DFT results

| Crystal | Symmetry | Case | measured | Functional | Remark | Result |
|---|---|---|---|---|---|---|
| orthorhombic SrNiF₄ | Cmcm | in the SrHgF₄ lattice | - | WC | - | largest on-site spin moment 1.742 Bohr magnetons |
| monoclinic CuNb₂O₆ | C2/m | - | - | mBJ | not the ground state | largest on-site spin moment 0.832 Bohr magnetons |
| MnI3 | P63/mcm | spins up-down-up-down | - | HSE06 | - | largest on-site spin moment 4.218 Bohr magnetons |
| CrSnO2 | P63/mmc | spins up-down-up-down | - | LDA | - | largest on-site spin moment 2.783 Bohr magnetons; energy relative to the ferromagnetically initialized state -0.367 meV per Cr atom |
| tetragonal BaLaFeTaO₆ | I4̄ | -2.4% strain applied along the [100] axis | - | M06-SX | - | largest on-site spin moment 3.694 Bohr magnetons |
| tetragonal MnPd₇ | I4/mmm | - | - | PBEsol | - | largest on-site spin moment 3.909 Bohr magnetons |
| Cu2As2O7 | C2/m | -0.8% uniaxial strain along [001] | - | r2SCAN | - | largest on-site spin moment 0.706 Bohr magnetons; energy relative to the unstrained structure 0.233 meV/atom; uniaxial stress (tension positive) -0.609 GPa |
| rhombohedral CdCr₂VO₆ | R3 | +3% strain applied along the [112̄0] axis | - | HSEsol | - | largest on-site spin moment 2.614 Bohr magnetons |
| orthorhombic ordered V₂NbMo₀.₅W₀.₅S₈ | Amm2 | - | - | HSE06 | - | largest on-site spin moment 1.172 Bohr magnetons |
| MgCrF5 | C2/c | - | - | HSE06 | - | largest on-site spin moment 2.856 Bohr magnetons |
| BaRuO4 | I41/amd | on the lattice of CaRuO4 | - | PBEsol | - | largest on-site spin moment 0.962 Bohr magnetons; median photon energy of the optical transitions 4.505 eV |
| tetragonal La₂Fe₂O₃S₂ | I4/mmm | AFM, alternating (101) planes | La2Fe2O3S2 (anti-Sr2MnO2Mn2Sb2 type, tetragonal, I4/mmm): ordered moment = 3.3 μB (for Fe, 1.8 K, neutron powder diffraction) | MVS | - | largest on-site spin moment 3.454 Bohr magnetons |
| orthorhombic IrIn₂BiO₈ | Cmmm | +1.6% (001) biaxial strain | - | HSE06 | - | largest on-site spin moment 1.214 Bohr magnetons |
| rhombohedral TlCrF₆ | R3̄ | under biaxial strain of +1.5% in the (0001) plane, other dimensions fixed | - | r²SCAN+rVV10 | - | largest on-site spin moment 2.531 Bohr magnetons; orbital magnetic moment μ_L of the most magnetic species -0.029 Bohr magnetons; energy relative to the unstrained structure 1.393 meV/atom; mean in-plane stress (negative in compression) 1.044 GPa |
| defect chalcopyrite MnGa₂Se₄ | - | spin-parallel state | MnGa2Se4 (I-4): ordered moment = 4.8 μB (for Mn, neutron powder diffraction at 4.2 and 3 K) | PBEsol+U | - | largest on-site spin moment 4.347 Bohr magnetons |
| LiFeBr2I2 | C2 | -0.75% biaxial strain in the (001) plane | - | HSEsol | - | largest on-site spin moment 3.950 Bohr magnetons |
| CoC4N2H4Br2 | Cmmm | - | - | HISS | - | largest on-site spin moment 0.896 Bohr magnetons |
| orthorhombic CrSCl | Pmmn | +1% (001) biaxial strain | - | rev-vdW-DF2 | - | largest on-site spin moment 2.895 Bohr magnetons; MAE (positive for easy axis) -0.003 meV/atom; magnetocrystalline anisotropy energy per unit volume (positive values favor an easy axis) -0.028 MJ/m³; orbital magnetic moment μ_L of the most magnetic species -0.022 Bohr magnetons; energy relative to the unstrained structure 1.648 meV/atom; mean in-plane stress (negative in compression) 1.445 GPa |
| monoclinic TiVPtS₆ | Cm | under biaxial strain of -3% in the (010) plane, other dimensions fixed | - | rev-vdW-DF2 | - | largest on-site spin moment 0.882 Bohr magnetons; energy relative to the unstrained structure 12.98 meV/atom; mean in-plane stress (negative in compression) -3.855 GPa |
| orthorhombic LiMgFeO₃ | Imm2 | +1.5% strain along [001], no Poisson relaxation | - | SCAN | - | largest on-site spin moment 4.054 Bohr magnetons |
| Mn3Se4 | Fd-3m | - | - | r2SCAN | not the ground state | largest on-site spin moment 4.348 Bohr magnetons; Poisson's ratio ν_H in the Hill approximation 0.386; polycrystalline P-wave velocity 4.179 km s⁻¹; transverse sound velocity v_t of the polycrystalline aggregate 1.804 km s⁻¹; elastic Debye temperature θ_D 215.1 K |
| tetragonal Pu₂SOBr₂ | P4̄m2 | - | - | HSE06 | - | largest on-site spin moment 4.797 Bohr magnetons |
| tetragonal ordered NiS₀.₅Se₀.₅ | P4̄m2 | in the Pt₂SSe lattice | - | r2SCAN | doubtful | largest on-site spin moment 0.428 Bohr magnetons |
| NbVBr6 | P-31m | - | - | LAK | - | largest on-site spin moment 2.443 Bohr magnetons |
| Hf8MnCo2Ni | C222 | - | - | PBE | - | largest on-site spin moment 0.000 Bohr magnetons |
| Cr3Zn3O8 | R-3m | spins parallel | - | MS1 | - | largest on-site spin moment 2.634 Bohr magnetons |
| B19 TiAu | Pmma | external pressure of 10 GPa | TiAu (orthorhombic Pmma) at ambient pressure: ordered moment = 0.15 μB (for Ti, neutron diffraction) | LDA (VWN) | doubtful: the smearing may have much effect on the result | largest on-site spin moment 0.000 Bohr magnetons |
| rhombohedral AuNi₂IO₆ | R3 | in the AgNi₂IO₆ lattice | - | PBEsol | doubtful: the cells may be in different spin or electronic states, so their differences needn't come from the stated change | largest on-site spin moment 1.346 Bohr magnetons |
| monoclinic FeOI | P2/c | - | - | B1WC | - | largest on-site spin moment 3.927 Bohr magnetons |
| monoclinic Ca₂MnWO₆ | P2₁/c | - | ordered moment = 4.91 μB (for Mn, 1.9 K, neutron powder diffraction) | HSE06 | - | largest on-site spin moment 4.514 Bohr magnetons |
| tetragonal SrMnAs₂ | I4/mmm | external pressure of 1.5 GPa | - | HISS | - | largest on-site spin moment 4.033 Bohr magnetons |
| tetragonal Ag₃Ni₂F₇ | I4/mmm | external pressure of 16 GPa | - | PBEsol | - | largest on-site spin moment 1.677 Bohr magnetons |